Computed values

Cs2PbZn2Te4 [#12]
functional: MACE-MPA-0+D3(BJ) (machine-learned potential)
V/N: 36.3 A^3/atom

MgTiF6 [Fm-3m]
functional: r2SCAN
V/N: 14.2 A^3/atom

TaVNi2Al2 [#115]
functional: vdW-DF3-opt2
V/N: 15.0 A^3/atom

Sc2SeS [R-3m]
functional: optB88-vdW
V/N: 19.1 A^3/atom

Na2LiAu3C6 [R32]
functional: LDA
V/N: 17.4 A^3/atom

ZrTiN [#65]
functional: PET-MAD-S 1.6 (machine-learned potential)
V/N: 14.2 A^3/atom

MgTlO6Br [#149]
functional: revTPSS
V/N: 11.8 A^3/atom

Zn2WO4 [#15]
functional: MACE-MPA-0+D3(BJ) (machine-learned potential)
V/N: 13.7 A^3/atom

RbCdYBr5Cl [#1]
functional: PET-MAD-S 1.6 (machine-learned potential)
V/N: 37.2 A^3/atom

KLaS2 [R-3m], +1.5% uniaxial strain along [1-100]
functional: SOGGA
V/N: 28.1 A^3/atom
experiment: unstrained KLaS2 (R-3m): volume = 28.79 Å³/atom (300 K, diffraction)

Fr6H2BrCl3 [Cm]
functional: r2SCAN
V/N: 43.2 A^3/atom

LiScNiSi [#216]
functional: r2SCAN
V/N: 13.1 A^3/atom

ordered GeSe0.8Te0.2 [#71]
functional: rev-vdW-DF2
V/N: 24.1 A^3/atom

fergusonite yttrium niobate [#15]
functional: r2SCAN
V/N: 12.3 A^3/atom
experiment: volume = 12.36 Å³/atom (diffraction)

Cu3VS3Se [#160]
functional: PET-MAD-S 1.6 (machine-learned potential)
V/N: 20.2 A^3/atom

WPd2 [#71]
functional: PBEsol
V/N: 14.6 A^3/atom